Ti<sub>3</sub>MoAl<sub>8</sub> in Imm2 (-1.5% biaxial strain in the (001) plane) was studied in PBE, where its average DOS within approximately ±0.4 eV of the Fermi level equals 0.531 states/eV per atom.
Eu2Mg7F18 in P-1 was studied in PBE+U, where its lattice parameter along the a axis equals 6.848 Å, its length of lattice vector b equals 7.204 Å and its unit-cell edge length c equals 7.491 Å.
ordered Si<sub>0.5</sub>Ge<sub>0.5</sub> in Pmma (-2% biaxial strain in the (010) plane) was studied in Tersoff (force field), where its cell volume per atom equals 20.6 Å³ per atom.
PbSc<sub>2</sub>B<sub>2</sub>Se<sub>7</sub> in R32 was studied in vdW-DF-cx (remark: doubtful), where its directionally averaged hole effective mass (harmonic mean) equals 1.272 m0.
Within SevenNet-0 (machine-learned potential), TiSiC2 in P63mc is found to have a cell volume per atom of 11.6 Å³ per atom.
Within PBE, BaFe<sub>2</sub>Al<sub>9</sub> in P6/mmm (-1% biaxial strain in the (0001) plane) is found to have a strain energy per atom of 1.747 meV/atom and a half-trace of the in-plane stress tensor (compression negative) of -1.574 GPa.
Within r2SCAN, Mg2ZnO3 in P-3m1 (+0.8% uniaxial strain along [0001]) is found to have a cell volume per atom of 9.5 Å³ per atom.
Within CHGNet 0.3.0 (machine-learned potential), SrAl<sub>4</sub>O<sub>7</sub> in C2/c (-1.2% uniaxial strain along [100]) is found to have a cell volume per atom of 13.4 Å³ per atom. As measured, unstrained SrAl4O7 (C2/c) has a volume of 13.03 Å³/atom (diffraction).
Within PBEsol, Cd<sub>2</sub>V<sub>2</sub>O<sub>7</sub> in Fd-3m (on the lattice of Cd2Ta2O7) is found to have an average electron effective mass of 0.77 m0.
RuRhCo<sub>2</sub> in P3m1 was studied in PBE, where its calculated electronic band gap equals 0.00 eV.
La2PtTiS6 in Fm-3m was studied in MACE-MPA-0 (machine-learned potential), where its formation enthalpy equals -1.15 eV per atom.
Within RPBE, ordered W<sub>0.5</sub>Mo<sub>0.5</sub>O<sub>3</sub> in Amm2 is found to have an average electron effective mass of 0.48 m0.
CoMnV<sub>2</sub>O<sub>7</sub> in C2 (-1.5% uniaxial strain along [010]) was studied in PBEsol, where its lattice parameter along the a axis equals 6.244 Å, its length of lattice vector b equals 8.327 Å, its unit-cell edge length c equals 5.056 Å, its volumetric mass density equals 4.246 g/cm³, its average nearest-neighbor distance equals 1.772 Å and its shortest O–neighbor distance in the first coordination shell equals 1.673 Å.
Within PBE, NbHg in Pmma (on the lattice of NbRh) is found to have an average DOS within approximately ±0.2 eV of the Fermi level of 0.758 states/eV per atom and a mean Fermi velocity ⟨v<sub>F</sub>⟩ of 3.644 10⁵ m/s.
GaLu<sub>3</sub>O<sub>6</sub> in R3 was studied in PBE, where its average electron effective mass equals 0.36 m0.
Within SevenNet-l3i5 (machine-learned potential), ordered Ta<sub>0.6</sub>Nb<sub>0.4</sub>C in Cm (+1.5% uniaxial strain along [001], other dimensions held) is found to have a strain energy per atom of 3.595 meV/atom and a uniaxial normal stress (compression negative) of 6.435 GPa.